Computed values

Within hybrid DFT (HSE06), USAs [P4/nmm] is found to have a highest spin magnetic moment among all atomic sites of 2.297 Bohr magnetons. When it is measured, the ordered moment is 1.24 μB (for U, 4 K, neutron powder diffraction).
Within hybrid DFT (HSE06), MgInBi [#62] (remark: doubtful: it includes the strain energy of another functional's geometry) is found to have a formation energy of -0.15 eV/atom.
Hf<sub>3</sub>ZrTi<sub>2</sub>Ge<sub>3</sub> [#38] was studied in DFT (PBEsol), where its formation energy equals -0.72 eV/atom.
Within N12-SX, Mg14Ge5O24 [Pbam] is found to have a computed widest gap in the density of states around E<sub>F</sub> of 5.826 eV and a computed HOMO-LUMO gap of 5.826 eV.
In<sub>Ti</sub> (site 2 of 2) in AgCrTiS<sub>4</sub> [#3] (1-in-4 replacement) was studied in DFT (PBEsol), where its computed HOMO-LUMO gap equals 0.000 eV.
Within hybrid DFT (HSE06), Mn<sub>Cr</sub> (site 1 of 3) in Cr<sub>3</sub>HfTi<sub>2</sub>N<sub>6</sub> [#156] (1-in-12 replacement) (remark: doubtful: the cell isn't fully relaxed) is found to have an energy of substitution of 0.47 eV.
Within hybrid DFT (HSE06), P substituting for Se in Al2GeSe [I-42d] (1 in 10) (remark: doubtful: it includes the strain energy of another functional's geometry) is found to have an energy of substitution of 1.42 eV.
Within BEEF-vdW, the (010) face of HgZn<sub>2</sub>S<sub>3</sub> [#43] (17.6 Å thick) (remark: doubtful: it includes the strain energy of another functional's geometry) is found to have a surface formation energy of 0.36 J/m^2.
Within rev-vdW-DF2, CoPt4Ni4 [I4/mmm] is found to have an electronic DOS in a window of about ±0.4 eV centered on the Fermi energy of 1.453 states/eV per atom, a spin polarisation near the Fermi level of -49.10 % and a highest spin magnetic moment among all atomic sites of 1.795 Bohr magnetons.
Within DFT (PBEsol), Zr<sub>3</sub>Ir<sub>2</sub>RhAl<sub>3</sub> [#157] is found to have an electronic DOS in a window of about ±0.4 eV centered on the Fermi energy of 0.573 states/eV per atom.
Cu2Ge [P4/nmm] was studied in DFT (r2SCAN), where its volume per atom equals 13.6 A^3/atom.
The (110) face of BaPdS<sub>2</sub> [#63] (11.3 Å thick) was studied in hybrid DFT (HSE06), where its computed lowest direct bandgap equals 1.699 eV.